When PbSn2Ca (P4/mmm) is calculated with PET-OMat-S (machine-learned potential), the bulk modulus is 42 GPa.
When PtScSb (F-43m) (using the ScNiSb cell parameters) is calculated with DFT-PBEsol, the bulk modulus is 226 GPa.
When gamma-Nb4N3 (I4/mmm) is calculated with DFT (LDA) (remark: doubtful: it includes the strain energy of another functional's geometry), the formation energy is -1.38 eV per atom.
When Ta2AgLaO7 (I-4m2) (under uniaxial strain of -1% in the [110] direction) is calculated with optB88-vdW, the hole mass (harmonic mean over directions) is 3.843 m_e.
We ran DFT-PBE on TaTiN2 (P-3m1) and found that its density is 10.22 g/cm³, its mean distance to the nearest neighbour is 2.183 Å, its lattice constant a is 2.936 Å, its lattice constant c is 5.591 Å and its mean distance from the Ti site to its 6 nearest neighbours is 2.168 Å.
When t-hafnium oxide (under uniaxial strain of +1.5% in the [001] direction) is calculated with DFT-PBEsol, the lattice constant a is 3.547 Å, the lattice constant c is 5.208 Å, the density is 10.67 g/cm³, the mean distance to the nearest neighbour is 2.051 Å, the shortest distance from Hf to its first shell of neighbours is 2.051 Å and the longest distance from Hf to its first shell of neighbours is 2.051 Å. Experimentally, unstrained HfO2 (tetragonal, P42/nmc) has a density of 10.01 g/cm³ (high-temperature phase).
We ran DFT-PBE on an isolated sheet of ordered Hg0.5Zn0.5Cl2 and found that its height between the outermost atoms is 2.894 Å.
We ran DFT-r2SCAN on Cr4ZrN5 (I4/mmm) (remark: doubtful: it includes the strain energy of another functional's geometry) and found that its formation energy is -0.88 eV per atom.
We ran DFT-r2SCAN on hexagonal close-packed nickel ((11-20) biaxial strain, ε = -2.4%) and found that its density of states within about 0.2 eV of the Fermi level is 1.798 states/eV per atom, its mean Fermi velocity is 2.377 10⁵ m/s, its spin polarisation near the Fermi level is -84.04 %, its largest spin moment on one atom is 0.712 μB, its energy relative to the unstrained cell is 15.98 meV/atom and its mean in-plane stress, positive in tension is -7.833 GPa. Experimentally, unstrained Ni (Fm-3m) has an ordered moment of 0.62 μB (for Ni, neutron scattering).
When ordered TiS1.5Se0.5 (P3m1) is calculated with GFN1-xTB (tight binding) (remark: doubtful: it relaxed to a cell whose proportions differ from the given one's by over 8%), the elastic constant C33 is 74.00 GPa and the elastic constant C44 is 0.99 GPa.
We ran DFT-PBEsol on Ta2W2GeSi7 (Pm) and found that its formation energy is -0.43 eV per atom.
When BiTaSb2O10 (Pm) is calculated with DFT-PBEsol (remark: doubtful), the density of states within about 0.4 eV of the Fermi level is 0.189 states/eV per atom.
We ran MS2 on scandium tantalate (C2/c) and found that its calculated smallest direct gap is 4.130 eV.
We ran MACE-MPA-0 (machine-learned potential) on Nb2TiN3 (Immm) (under uniaxial strain of -2% in the [001] direction) and found that its volume is 10.4 Å³ per atom.
We ran PET-OMAD-S (machine-learned potential) on ordered Hf0.5Zr0.5Si (Pmc21) (strained +1.2% in shear between [001] and [010]) and found that its energy relative to the unstrained cell is 0.777 meV/atom and its shear stress is 1.178 GPa.
When B3 zinc oxide ((111) biaxial strain, ε = -1.5%) is calculated with DFT-r2SCAN, the hole mass (harmonic mean over directions) is 0.547 m_e, the energy relative to the unstrained cell is 4.516 meV/atom and the mean in-plane stress, positive in tension is -3.832 GPa. As measured, unstrained ZnO (wurtzite, P63mc) has a hole mass of 0.59 m_e (single value).
When MoWS2Se2 (Pm) (ε_biax = +2% in the (001) plane, all other strains zero) is calculated with rev-vdW-DF2, the calculated smallest direct gap is 1.129 eV. Experiment gives MoWS2Se2 (alloy, P63/mmc) an optical gap of 1.74 eV (nanostructure, UV-Vis absorbance).
When MoWSe2Te2 (P-6m2) ((0001) biaxial strain, ε = +1%) is calculated with rev-vdW-DF2, the volume is 23.2 Å³ per atom.
We ran CHGNet 0.3.0 (machine-learned potential) on alpha-germanium telluride ((11-20) biaxial strain, ε = +1.6%) (remark: doubtful; without LO-TO splitting) and found that its highest zone-center phonon frequency is 56 cm⁻¹. In the lab, unstrained GeTe (rhombohedral, R3m) shows a highest zone-centre phonon of 140 cm⁻¹ (A1 mode, Raman).
When tin(II) bromide (Pnma) ((001) biaxial strain, ε = -1.2%) is calculated with HSE06@PBE, the calculated smallest direct gap is 3.057 eV. When unstrained SnBr2 (Pnma) is measured, the band gap is 3.4 eV (powder, 300 K, diffuse reflectance).
When wurtzite beryllium telluride (P63mc) ((0001) biaxial strain, ε = -2.25%) is calculated with PET-OMat-S (machine-learned potential), the volume is 21.9 Å³ per atom.
When Li2InPb (Fm-3m) (+3% biaxial strain in the (001) plane, other dimensions held) is calculated with DFT-PBE, the energy relative to the unstrained cell is 7.934 meV/atom and the mean in-plane stress, positive in tension is 1.608 GPa.
When ordered Ga0.5Sc0.5N (P3m1) is calculated with MACE-MPA-0 (machine-learned potential), the volume is 13.1 Å³ per atom.
When InNi4Si (P-6m2) is calculated with revTPSS, the density of states within about 0.2 eV of the Fermi level is 0.602 states/eV per atom.
We ran AM05 on rock-salt silver fluoride and found that its mean Fermi velocity is 2.108 10⁵ m/s.
We ran DFT-PBEsol on Na2Ti2Sb2O (I4/mmm) (+2.4% biaxial strain in the (001) plane, other dimensions held) and found that its net magnetic moment is 0.07 μB per atom.
We ran GW (G₀W₀@PBE) on Ga4SeS3 (P3m1) (-0.8% biaxial strain in the (0001) plane) and found that its calculated band gap is 2.29 eV.
When ScBi2FeO6 (R3) (+2% biaxial strain in the (0001) plane) is calculated with DFT-PBEsol, the lattice constant a is 5.756 Å, the lattice constant c is 13.85 Å, the density is 7.708 g/cm³, the mean distance to the nearest neighbour is 2.070 Å, the shortest distance from Bi to its first shell of neighbours is 2.269 Å and the longest distance from Bi to its first shell of neighbours is 2.544 Å.
When diamond cubic silicon (Fd-3m) is calculated with PBE+SOC, the calculated band gap is 0.56 eV. In the lab, it shows a band gap of 1.11 eV (diamond, 298 K).
We ran revPBE+D3 on Al2BaB2O7 (R32) ((0001) biaxial strain, ε = +1.5%) and found that its mean electron effective mass is 0.55 electron masses.
When GaBNP (P3m1) (at a pressure of 6 GPa) is calculated with SCAN, the density of states within about 0.2 eV of the Fermi level is 0.150 states/eV per atom.
We ran SevenNet-0 (machine-learned potential) on Fe4PtNi5 (P2/m) (-4.5% biaxial strain in the (100) plane, other dimensions held) and found that its energy relative to the unstrained cell is 75.52 meV/atom and its mean in-plane stress, positive in tension is -26.69 GPa.